Calculated properties

NiPt6Gd3C2 (P6_3/mmc, #194) was studied in PBE+U, where its volume equals 16.3 Å^3/atom.

Within PBEsol, Ti2PbCaO6 (P4/mmm, #123) is found to have a volume of 11.7 Å^3/atom.

Within PET-OMat-S (machine-learned potential), Cd2SeTe (R-3m) is found to have a volume of 26.3 Å^3/atom.

Within PBEsol, ZrSiC2 (P6_3mc, #186) is found to have a volume of 13.1 Å^3/atom.

Within PBE+U, gamma-copper monobromide is found to have a volume of 23.9 Å^3/atom. In experiments on it, the volume is 23.09 Å³/atom (diffraction).

Within r2SCAN, In2GeSiO7 (Cm, #8) is found to have a volume of 12.5 Å^3/atom.

ordered Ta0.25Nb0.75O2 (C2/m, #12) (+2% strain applied along the [100] axis) was studied in PBE, where its volume equals 12.0 Å^3/atom.

MgCuO2 (Cm) was studied in PBE, where its volume equals 12.0 Å^3/atom.

Within PET-OMAD-S (machine-learned potential), W2NbTa2C5 (C2/m, #12) is found to have a volume of 10.7 Å^3/atom.

AlGa2PAs2 (C2, #5) (+2.25% isotropic strain within the (001) plane) was studied in MACE-MPA-0 (machine-learned potential), where its volume equals 23.0 Å^3/atom.

Co4N (Pm-3m) (no spin) was studied in PBEsol, where its volume equals 9.6 Å^3/atom.

Pt3TiSi4 (Pm, #6) (under an applied pressure of 4.5 GPa) was studied in PET-OMAD-S (machine-learned potential), where its volume equals 14.6 Å^3/atom.

Within MACE-MPA-0+D3(BJ) (machine-learned potential), BiSb3Se2Te3S (Cm, #8) is found to have a volume of 29.4 Å^3/atom.

TaSiCSn (Pmm2, #25) (under an applied pressure of 10 GPa) was studied in PBE, where its volume equals 15.9 Å^3/atom.

sodium bismuth disulfide (Fdd2, #43) was studied in PBE, where its volume equals 24.6 Å^3/atom.

Within PBEsol, ordered SrZr0.5Ti0.5O3 (I4/m, #87) (-0.75% isotropic strain within the (100) plane) is found to have a volume of 12.6 Å^3/atom.